First-principles data

| Crystal | Space group | Case | experiment | Functional | Theoretical minimum direct energy gap [eV] |
|---|---|---|---|---|---|
| Li5SbO | F-43m | - | - | PBE0 | 2.041 |
| AuAgO8Br2 | R3m | at a pressure of 3 GPa | - | r²SCAN+D3(BJ) | 1.201 |
| low quartz (silica) | - | under biaxial strain of -4.5% in the (0001) plane | unstrained SiO2 (P42/mnm): optical gap = 8.75 eV (single crystal, 290 K, optical absorption threshold) | GW (G0W0@PBE) | 9.279 |
| Ge3Si3N8 | C2 | under biaxial strain of +3% in the (001) plane | - | GGA-PBE | 2.552 |
| SnGeSi2O8 | Imm2 | - | - | HSE06@PBE | 4.524 |
| Mo2S3Se | - | isolated sheet, +1.5% uniaxial strain along the shortest lattice vector, other dimensions fixed | - | GGA-PBE | 1.534 |
| rubidium chloride (RbCl) | Pm-3m | - | RbCl (NaCl structure, Fm-3m): band gap = 8.5 eV | AM05 | 4.854 |
| IGZO (InGaZnO4) | R3m | - | InGaZnO4 (R-3m): band gap = 3.5 eV (single crystal) | DFT-LDA | 1.161 |
| vacancy-ordered double perovskite cesium tin(IV) chloride | Fm-3m | under biaxial strain of +2.4% in the (001) plane | unstrained Cs2SnCl6 (cubic vacancy-ordered double perovskite, Fm-3m): optical gap = 3.97 eV (powder, UV-visible reflectance/absorption) | GLLB-SC | 5.088 |
| LuAgOS | I-4m2 | - | - | HSE | 2.345 |
| 3C-aluminum nitride | - | - | AlN (F-43m): smallest direct gap = 5.93 eV (film, spectroscopic ellipsometry) | GW (G0W0@PBE) | 5.591 |
| Zr2SnPtSe8 | - | isolated sheet | - | revPBE | 0.454 |
| Sc2GaAlO6 | Cm | - | - | WC | 3.584 |
| AgBiI4 | Imma | +3% shear strain between [100] and [001] | AgBiI4 (alloy, Fd-3m): smallest direct gap = 1.8 eV (film, UV-vis absorption) | r²SCAN | 1.534 |
| Al2InN3 | P-3m1 | -1% biaxial strain in the (0001) plane | - | DFT-LDA | 2.858 |
| Cd3ZnS4 | P3m1 | (0001) plane strained biaxially by +2.4%, remaining dimensions unchanged | - | DFT-LDA | 1.054 |
| Na3TaO8 | I-42m | - | - | HSE06@PBE | 5.102 |
| GeSi11 | Pmm2 | +1% strain applied along the [010] axis | - | GW (G0W0@PBE) | 0.979 |
| Si2GeN4 | P1 | +0.5% uniaxial strain along [010] | - | GFN1-xTB (tight binding) | 3.825 |
| RbPbI2Br | P4/mmm | - | - | GGA-PBE | 1.486 |
| beta-gallium(II) sulfide | P6_3/mmc | under biaxial strain of +4.5% in the (0001) plane | unstrained GaS (P63/mmc): smallest direct gap = 2.8 eV (298 K, approximate one-photon absorption edge) | HSE06@PBE | 1.438 |
| SnSiGe2 | Pm | +4.5% shear strain between [001] and [010] | - | HSE | 0.441 |
| ZrSnGeSi3N8 | R3m | +1.2% uniaxial strain along [0001] | - | GLLB-SC | 2.020 |
| half-Heusler TiPtSn | - | (001) plane strained biaxially by +3%, remaining dimensions unchanged | - | r²SCAN | 1.469 |